Computed values

Formula  Symmetry  System  Method  Remark  Result  experimental value
V$_{3}$Sb  Cmcm  -  DFT (PBEsol)  -  volume 15 Å³ per atom  V3Sb (Pm-3n): volume 15.07 Å³/atom (diffraction)
Zr$_{2}$TiPtS$_{8}$  P2/m  uniaxial ε_[010] = +3.6%, ε$_{⊥}$ = 0  r2SCAN+D3(BJ)  -  computed energy gap 0.5 eV  -
Fe$_{9}$Ge  C2/m  +2.4% axial strain in the [001] direction  DFT (PBEsol)  -  spin polarization near the Fermi level -6.87 %; highest spin magnetic moment among all atomic sites 2.424 μ_B; E$_{strain}$ 6.259 meV/atom; axial stress under uniaxial loading (tensile positive) 7.036 GPa  -
AgCd$_{2}$AlSe$_{4}$  Pmm2  -  hybrid DFT (HSE06)  doubtful: it includes the strain energy of another functional's geometry  energy per atom referenced to the I$\bar{4}$2m atomic arrangement 63.21 meV/atom  -
Sc$_{7}$AlN$_{8}$  Imm2  8 GPa  DFT (r2SCAN)  -  mass density 3.764 g/cm³; mean nearest-neighbour distance 2.070 angstrom; ⟨d⟩ from the Sc site to its 4 NNs 2.123 angstrom  -
Sc6ZnS2  P-62m  P-62m order with 0% unlike pairs  DFT (PBEsol)  -  volume 18 Å³ per atom  -
FeCo$_{2}$Pd  P3m1  -  EAM (force field)  -  volume 12 Å³ per atom  -
CaSnCd$_{2}$O$_{4}$  Pmm2  -  hybrid DFT (HSE06)  -  computed energy gap 1.9 eV  -
Ti$_{5}$Ir  C2/m  -  DFT (PBEsol)  -  θ$_{D}$^el 387.4 K  -
hexasodium disilicate  P2/c  +2% isotropic strain within the (001) plane  GW (G0W0@r2SCAN)  -  computed minimum direct energy gap 6.194 eV  -
Ti$_{6}$Ga$_{2}$S  Fm$\bar{3}$m  -  DFT (PBEsol)  -  ΔH$_{f}$ -0.6 eV per atom  -
Ba2HfBiO6  P-1  -1.6% biaxial strain in the (010) plane  DFT (PBEsol)  -  volume 15 Å³ per atom  -
silver aluminum ditelluride  Pna2$_{1}$  -  DD-RSH-CAM  -  computed energy gap 2.4 eV  AgAlTe2 (chalcopyrite, I-42d): band gap 2.35 eV
β-oxygen  R$\bar{3}$m  -  HISS  -  net magnetic moment μ 1.0 μB per atom  -
Ca$_{2}$Au$_{4}$GaGe$_{3}$  P$\bar{4}$m2  uniaxial ε_[001] = +1%, ε$_{⊥}$ = 0  DFT (PBEsol)  -  average DOS within approximately ±0.2 eV of the Fermi level 0.404 states/eV per atom; E$_{strain}$ 0.887 meV/atom; axial stress under uniaxial loading (tensile positive) 1.462 GPa  -
Al$_{2}$SSe$_{2}$  Cc  +0.5% axial strain in the [001] direction  DD-RSH-CAM  -  computed minimum direct energy gap 4.177 eV  -